Simulation summary

When Ag2PNS4 [Cm, monoclinic] ((001) in-plane biaxial strain of +1.6%) is calculated with PBE+D3(BJ), the cell volume per atom is 18.8 Å3/atom.
We ran DFT (PBEsol) on Pb2FeNbO6 [P4/mmm, tetragonal] and found that its cell volume per atom is 12.4 Å3/atom.
When silver chromium dioxide [C2/m, monoclinic] is calculated with PBE+U, the cell volume per atom is 12.5 Å3/atom. In the lab, AgCrO2 (R-3m) shows a volume of 11.90 Å³/atom (diffraction).
When ordered Mg0.5Hg0.5S [R3m, rhombohedral] ((0001) in-plane biaxial strain of +1.5%) is calculated with PET-MAD-S 1.6 (machine-learned potential), the cell volume per atom is 24.8 Å3/atom.
We ran DFT (PBE) on CaSrTi2O6 [Amm2, orthorhombic] and found that its cell volume per atom is 12.2 Å3/atom.
When Nd2NiO4 [I4/mmm, tetragonal] ((110) in-plane biaxial strain of +2%) is calculated with DFT (PBEsol), the cell volume per atom is 12.8 Å3/atom. In the lab, unstrained Nd2NiO4 (I4/mmm) shows a volume of 12.96 Å³/atom (diffraction).
When 10H-SiC [P3m1] (+3.6% biaxial strain in the (0001) plane) is calculated with GFN1-xTB (tight binding), the cell volume per atom is 12.0 Å3/atom. Experimentally, unstrained SiC (P3m1) has a volume of 10.34 Å³/atom (diffraction).
We ran SCAN on LiPdAl2 [Fm-3m, cubic] and found that its cell volume per atom is 13.7 Å3/atom. When it is measured, the volume is 13.81 Å³/atom (diffraction).